Computed values

When Sr3V2O8 (R-3m) is measured, the volume is 14.10 Å³/atom (diffraction). Calculations on Sr3V2O8 (space group R-3m) with PET-OMat-S (machine-learned potential) yield a volume per atom of 15 Å^3/atom.